Simulation summary

formula, space group, case, lab value, method, calculated Eg (direct) [eV]
Mo3SSe3Te2, -, "sheet, -0.5% biaxial strain in its plane", -, HSE06@PBE, 1.977
SnPtSe4, -, nanosheet, -, HSE03, 1.772
tetragonal Sr2BiNbO6, I4/m, -, -, HSE06@PBE, 3.457
triclinic SbPF10, P-1, -, -, r2SCAN+D3(BJ), 5.031
hexagonal H4NF, P6_3mc, "biaxial ε∥ = +1%, (0001) plane", -, HSE06@PBE, 8.480
alpha-alane (AlH3), -, -, "optical gap 3.72 eV (powder, UV-vis diffuse reflectance absorption edge)", GW (G0W0@PBE), 4.395
Al4GeSiS10, Pmn21, "+1.6% biaxial strain in the (001) plane, other dimensions held", -, HSE06@PBE, 2.956
orthorhombic La3NbO7, Cmcm, "under uniaxial strain of +2.4% in the [100] direction, other dimensions fixed", -, HSE06@PBE, 4.896
monoclinic CuAlCl4, P2/m, uniaxial strain ε = +2.4% along [100], "unstrained CuAlCl4 (P-42c): optical gap 4.3 eV (powder, diffuse reflectance edge)", PBE+D3(BJ), 1.868
trigonal K2PtC2, P-3m1, -, -, GW (G0W0@PBEsol), 1.383
cubic SiGeO4, F-43m, -, -, r2SCAN, 5.064
monoclinic RbP2BiSe6, P2_1, -, -, HSE06@PBE, 2.741
Zn6S2Se3Te, Cm, -, -, HSE06@PBE, 2.073
Ba2SrTi3O9, Amm2, "-2.25% uniaxial strain along [100], other dimensions held", -, PBE, 2.778
trigonal Al2PAs, P3m1, "under uniaxial strain of -2.4% in the [0001] direction, other dimensions fixed", -, GW (G0W0@PBE), 2.687
Cd2Zn2S3Se, P3m1, -, -, GW (G0W0@PBE), 2.083
cubic AlN, F-43m, uniaxial strain ε = +2% along [001], "AlN (F-43m): smallest direct gap 5.93 eV (film, spectroscopic ellipsometry)", GW (G0W0@PBE), 5.301
trigonal GeC, P3m1, "biaxial ε∥ = -1.5%, (0001) plane", -, LDA, 3.674
monoclinic Cs2AlGaS4, C2, "biaxial ε∥ = -2.4%, (001) plane", -, GW (G0W0@PBEsol), 5.057
rhombohedral HfSiC2, R3m, at a pressure of 6 GPa, -, HSE06@PBE, 2.092
Mo3S4Se2, -, nanosheet, -, HSE06@PBE, 2.242
tetragonal LaYAl2O6, I-42m, -, -, PBE0@PBE, 6.148
Cr2O3, R-3c, -, "Cr2O3 (corundum, R-3c): smallest direct gap 3.2 eV (film, 300 K, UV-Vis-IR absorption)", RPBE, 1.564
monoclinic HfSiO4, P2_1, "biaxial ε∥ = -2%, (001) plane", -, PBEsol, 4.798
In3AlP4, R3m, "+2% biaxial strain in the (0001) plane, other dimensions held", "In3AlP4 (alloy, P63mc): band gap 2.05 eV (nanostructure, 300 K, cathodoluminescence)", revPBE, 0.983
zincblende ZnS, -, -, "band gap 3.84 eV (β, zincblende)", GW (G0W0@PBE), 3.104
HfZr2SiO8, I-4, at 10 GPa, -, HSE06@PBE, 6.359
orthorhombic MgCdZn2O4, Amm2, [001]–[010] shear strain: +0.75%, -, PBEsol, 0.662
InAs, -, uniaxial strain ε = +1.5% along [111], unstrained InAs (F-43m): band gap 0.35 eV (298 K), PBE0, 0.393
cubic perovskite BaTiO3, -, uniaxial strain ε = +1% along [110], "unstrained BaTiO3 (Pm-3m): band gap 3.41 eV (thermal gap from high-temperature equilibrium conductivity (above 600 C), conductivity minimum vs PO2)", GW (G0W0@PBEsol), 3.207
ScTaO4, Cmmm, -, -, GW (G0W0@LDA), 4.214
SrCd2As2, P-3m1, +1% uniaxial strain along [1-100], -, revTPSS, 0.323